Simulation summary

crystal  symmetry  case  experiment  functional  remark  result
orthorhombic FeAs2  #58  (0 1 0) slab, 14.7 Å slab  -  LDA  -  work function φ 5.2 eV
GeSb2Te4  -  sheet  -  r²SCAN+rVV10  doubtful  conduction band minimum below the vacuum level 4.1 eV
monoclinic SnGe3Si8  #8  -  -  GFN1-xTB (tight binding)  -  θD from elastic constants 380.5 K
monoclinic Mg4CdZnO6  #10  neutral O vacancy (site 3 of 4), 24-atom host supercell  -  r2SCAN  -  mean outward relaxation of the nearest neighbours around the defect 0.024 Å; largest host-atom relaxation distance 0.030 Å
orthorhombic Ag2S  #63  -  Ag2S (P21/c): band gap 1.03 eV  PBE  -  calculated bandgap 1.1 eV
orthorhombic LaScO3  Pnma  (100) surface, 8.6 Å film  bulk LaScO3 (Pnma): band gap 6.0 eV (onset of optical conductivity)  r²SCAN+D3(BJ)  -  calculated bandgap 4.1 eV
tetragonal HfTiO4  #119  (1 0 0) slab, 7.8 Å slab  -  r2SCAN  -  ionization potential (IP) 7.2 eV
BN  Fmm2  sheet, 4 layers  -  HSE06@PBE  -  ionization potential (IP) 6.5 eV
trigonal WMo3S4Se4  #156  -  -  HSE06@PBE  -  calculated widest DOS gap near the Fermi level EF 0.848 eV; calculated gap between the highest occupied and lowest unoccupied levels 0.848 eV
rhombohedral MgZn4SSe4  #160  -  -  PET-OMat-S (machine-learned potential)  -  formation energy per atom -0.8 eV per atom
orthorhombic MgZn4SeTe4  #44  -  -  PBE  -  formation energy per atom -0.6 eV per atom
hexagonal Cs6Y2ScAs3Se3  #189  -  -  PET-OMAD-S (machine-learned potential)  -  highest Γ-point phonon frequency of the simulation cell 265.0 1/cm; mixing energy relative to Cs2YAsSe and Cs2ScAsSe in the P-6m2 structure -1.255 meV atom⁻¹
Ti  -  (11-20) film, about 7 Å thick, with Ni for the outermost Ti  -  optB86b-vdW  -  DOS within ~0.2 eV of EF 1.009 states/eV per atom
trigonal In6PN5  #157  (10-10) slab, 5.5 Å slab  -  HSE06  -  calculated bandgap 1.5 eV
Al2NP  R3m  (11-20) surface, 8.7 Å film  -  HSE06  -  calculated smallest direct gap 1.771 eV
Cu4NH  P-42m  neutral H vacancy, under +1.2% of biaxial strain in the (001) plane, 24-atom cell  -  HSEsol  -  net spin magnetic moment per cell 0.997 μ_B; maximum atom-resolved spin moment 0.103 μ_B